Computed values

At the PET-OMat-S+D3(BJ) (machine-learned potential) level, As_Ga (q = 0) (next to 3 As and 1 P) in CuPt-ordered Ga2PAs (pure-element reservoirs, 28-atom supercell) shows an E_form of 2.22 eV.
At the r²SCAN level, H_i (q = 0) in RuAl2 (space group I4/mmm) (27 atoms per supercell) shows a maximum displacement of a host atom from its unrelaxed position of 0.209 Å.
According to GGA-PBEsol, Zn3STe2 (space group P3m1) has a Voigt–Reuss–Hill shear modulus of 25.44 GPa, a Young's modulus (Voigt–Reuss–Hill average) of 66.36 GPa, an elastic constant C11 of 91.15 GPa and an elastic constant C12 of 41.01 GPa.
According to DFT-LDA, Si_P (next to 4 Nb and 2 Ta) in Ta2Nb2AsP3 (space group C2) (with 16.7% silicon) (remark: doubtful) has a D(E) averaged from about 0.4 eV below to about 0.4 eV above E_F of 0.328 states/eV per atom.
At the PET-OMAD-S (machine-learned potential) level, the In2GaAs2Sb (11-20) surface (space group P3m1) (d_slab = 4.3 Å) shows a surface energy γ of 0.39 J m-2.
At the GGA-PBEsol level, SiGe5C6 (space group P31m) shows an electron effective mass m* of 0.44 m_e.
At the GGA-PBEsol level, the wurtzite GaP (11-20) surface (space group P63mc) (d_slab = 7.7 Å) shows a nearest-neighbor distance averaged over all atoms of 2.318 Å, a slab thickness between the outermost nuclei of 6.124 Å and a shortest interatomic distance of 2.296 Å.
At the GGA-PBE level, LiNbO3-type LiTaO3 shows an ε_s of 43.4. When LiTaO3 (R3c) is measured, the static permittivity is 43 (trigonal, single crystal).
According to SevenNet-l3i5+D3(BJ) (machine-learned potential), I_Se (site 7 of 7) in BaGa4Se7 (space group Pc) (1 in every 14 substituted) has an energy of substitution of 0.34 eV.
According to GGA-PBEsol, a freestanding sheet of ZrSeTe has a lattice parameter along the a axis of 3.813 Å, a nearest-neighbor distance averaged over all atoms of 2.738 Å, a z_max − z_min of the atomic positions of 3.375 Å and a mean nearest-neighbour (NN) distance of tellurium for a coordination number of 3 of 2.900 Å.
According to GGA-PBEsol, HfMn5As4 (space group Cm) has a mean nearest-neighbour (NN) distance of manganese for a coordination number of 8 of 2.575 Å and a mean nearest-neighbour (NN) distance of hafnium for a coordination number of 8 of 2.708 Å.
At the HSE06@PBE level, W2MoS3Se3 (space group Cm) shows a calculated E_gap of 1.31 eV.
According to WC, BaSr3S6 (space group Imm2) (remark: doubtful: it includes the strain energy of another functional's geometry) has a formation energy per atom of -1.67 eV per atom.
At the MACE-MPA-0 (machine-learned potential) level, InCu3O2 (space group R-3m) (remark: without LO-TO splitting) shows a highest Γ-point phonon frequency of 610 cm^-1.
According to r²SCAN, the ZrPtSi2 (100) surface (space group Pmn21) (d_slab = 6.1 Å) has a work function of 4.31 eV.
According to r²SCAN, the (100) surface of WRuN (space group P4/nmm) (7.0 Å film) has a work function of 4.58 eV.
At the GGA-PBEsol level, the (111) surface of L12 ScPd3 (space group Pm-3m) (6.8 Å film) shows a D(E) averaged from about 0.2 eV below to about 0.2 eV above E_F of 0.646 states/eV per atom.
At the r²SCAN level, rock-salt ScN shows a volume per atom of 11.4 Å3/atom. In experiments on it, the volume is 10.94 Å³/atom (diffraction).
According to GGA-PBEsol, a freestanding sheet of GaTe has a valence band maximum below the vacuum level of 5.34 eV.
According to PET-OMat-S (machine-learned potential), ZrGeSi (space group F222) has a volume per atom of 17.6 Å3/atom.
According to GGA-PBE, Ni substituting for Pd in PtPdSi2 (space group Pmn21) (1 in 8) has a D(E) averaged from about 0.4 eV below to about 0.4 eV above E_F of 0.287 states/eV per atom.
According to DFT-LDA, the delafossite PtCoO2 (11-20) surface (d_slab = 5.6 Å) has a work function of 5.04 eV.
At the WC level, V_Ta (q = 0) in TaTi3N4 (space group P-3m1) (pure-element reservoirs, 32-atom supercell) (remark: doubtful: it includes the strain energy of another functional's geometry) shows an E_form of 2.85 eV.
At the PW91 level, RbKCl2 (space group P4/mmm) shows a calculated E_gap of 5.41 eV.